According to DFT-r2SCAN, Hg2GeSiP4 (I-4) has a compression modulus of 80 GPa.

At the r²SCANh level, CuBSeS (#9) shows a high-frequency dielectric constant ε∞ of 7.66, a minimum optical phonon frequency at q = 0 of 89 cm^-1 and a highest Γ-point phonon frequency including LO–TO splitting of 668 cm^-1.

At the DFT-HSE06 level, delafossite CuYO2 (#166) (temperature: 300) shows a maximum directional lattice thermal conductivity κ_lat at T = 300 K (BTE with HSE06 force constants) of 36.74 W/m·K, a τ_4ph⁻¹/τ_tot⁻¹ for heat-carrying phonons at T = 300 K (HSE06, Boltzmann equation) of 8.6 % and a phonon mean free path at 50% cumulative lattice thermal conductivity at 300 K (BTE, HSE06) of 188.6 nm.

At the DFT-r2SCAN level, GaSc4S3 (#139) shows a formation energy per atom of -1.75 eV atom⁻¹.

According to HSEsol, Ge5Te6 (R-3m) has a calculated Eg of 0.00 eV.

According to Boltzmann equation in r²SCAN, Ba3Ga3NbSi2O14 (P321) has a relative coherence contribution to the lattice thermal conductivity at 300 K (BTE, r2SCAN) of 14.41 %, a highest-to-lowest directional ratio of lattice thermal conductivity κl at 300 K obtained by solving the BTE with r2SCAN force constants of 1.51, a κ_lat along the lowest-conductivity axis (T = 300 K, r²SCAN) of 2.34 W/m·K, a r2SCAN BTE mode-averaged phonon linewidth normalized by frequency at 300 K of 2.57 % and a mean κ_lat at T = 300 K obtained by solving the phonon Boltzmann equation with r2SCAN force constants of 2.74 W/m·K.

At the DFT-r2SCAN level, the W2Zr(110) surface (#227) shows a surface energy σ of 3.19 J/m^2.

At the DFT-HSE06 level, PbAg2Te2S (#36) shows a calculated Eg of 0.12 eV.

According to r²SCAN+U, Reuss's bound at 300 K, CuGd3O6 (#2) has a r2SCAN+U Reuss bulk modulus BR at 300 K of 132.5 GPa.

In experiments on SnCa2O4 (Pbam), the bulk modulus is 125 GPa (orthorhombic Pb2PtO4-type, 300 K, high-pressure synchrotron powder XRD). According to r²SCAN+rVV10, SnCa2O4 (#55) has a compression modulus of 136 GPa.

According to r²SCAN+rVV10, CdInSbSe (R3m) has a density of 5.60 g/cm3, a decomposition energy ΔEd (compound minus competing phases) of 36 meV per atom and an E_coh of 2.78 eV atom⁻¹.

At the r²SCAN, of the electrons alone, at long wavelengths level, BiSbTeSe2 (#160) shows an optical anisotropy Δn of 1.149 and an index of refraction (n) of 4.612.